Computed values

L12 MnPt3 (Pm-3m); PBEsol+SOC; average DOS within approximately ±0.2 eV of the Fermi level 0.862 states/eV per atom; maximum local spin moment 3.704 μ_B; maximum magnitude of the site-projected orbital moment 0.016 μ_B; vs experiment: ordered moment 3.6 μB (for Mn, 77 K, neutron diffraction with magnetization)
Zn₂Pt₂Ba (I4/mmm, tetragonal); HSE06; average DOS within approximately ±0.2 eV of the Fermi level 0.256 states/eV per atom
Ge₃Si₂C (I4̄m2, tetragonal), -0.5% biaxial strain in the (001) plane; PBEsol+D3(BJ); average DOS within approximately ±0.2 eV of the Fermi level 0.049 states/eV per atom
In₂Ni₃W (P4/mmm, tetragonal); SCAN+rVV10; average DOS within approximately ±0.2 eV of the Fermi level 0.667 states/eV per atom
Nb₃ZrC₃ (R3m, rhombohedral); r2SCAN+SOC; average DOS within approximately ±0.2 eV of the Fermi level 0.512 states/eV per atom
Si₇C (Amm2, orthorhombic), -3% biaxial strain in the (010) plane; GFN1-xTB (tight binding); average DOS within approximately ±0.2 eV of the Fermi level 0.187 states/eV per atom; energy difference ΔE with respect to the unstrained lattice 17.65 meV per atom; avg. in-plane stress (+ = tension) -4.833 GPa
Ti₅Sc (P6̄2m, hexagonal); LAK; average DOS within approximately ±0.2 eV of the Fermi level 0.828 states/eV per atom
W4GaGeC2 (P-6m2); MS0; average DOS within approximately ±0.2 eV of the Fermi level 0.448 states/eV per atom
Nb2IrCo3 (R-3m), on the lattice of Zr2IrCo3; HSE06; average DOS within approximately ±0.2 eV of the Fermi level 0.392 states/eV per atom; near-EF spin polarization 2.97 %; maximum local spin moment 2.008 μ_B
V₂CP₂ (C2/m, monoclinic); LDA; average DOS within approximately ±0.2 eV of the Fermi level 0.406 states/eV per atom
BiY₂O₂ (I4/mmm, tetragonal), +4.5% uniaxial strain along [100]; HSE06; average DOS within approximately ±0.2 eV of the Fermi level 0.117 states/eV per atom; σ_uniaxial (tensile > 0) 4.347 GPa
InNiRhZr (F4̄3m, cubic); r2SCAN-L; average DOS within approximately ±0.2 eV of the Fermi level 0.770 states/eV per atom; mean carrier speed at the Fermi energy 3.711 10⁵ m/s
NbHf₂C₃ (P3̄m1, trigonal), +0.8% uniaxial strain along [0001]; PBEsol; average DOS within approximately ±0.2 eV of the Fermi level 0.267 states/eV per atom; energy difference ΔE with respect to the unstrained lattice 1.133 meV per atom; σ_uniaxial (tensile > 0) 3.618 GPa
PdYBa₂O₆ (Fm3̄m, cubic); PBEsol; average DOS within approximately ±0.2 eV of the Fermi level 0.803 states/eV per atom; VRH shear modulus G 72.27 GPa; E_VRH 185.5 GPa; elastic stiffness coefficient c11 284.5 GPa; elastic stiffness coefficient c12 71.69 GPa; elastic stiffness coefficient c44 55.54 GPa
InAgPdPt (Pmmm, orthorhombic); PBEsol; average DOS within approximately ±0.2 eV of the Fermi level 0.213 states/eV per atom; mean carrier speed at the Fermi energy 6.207 10⁵ m/s; VRH shear modulus G 62.24 GPa; E_VRH 166.2 GPa; unscreened plasma energy averaged over polarisation directions 4.382 eV; ⟨ρλ⟩ (orientational average) 21.74 10⁻¹⁶ Ω m²
Nb₃CN₂ (Amm2, orthorhombic); LDA; average DOS within approximately ±0.2 eV of the Fermi level 0.262 states/eV per atom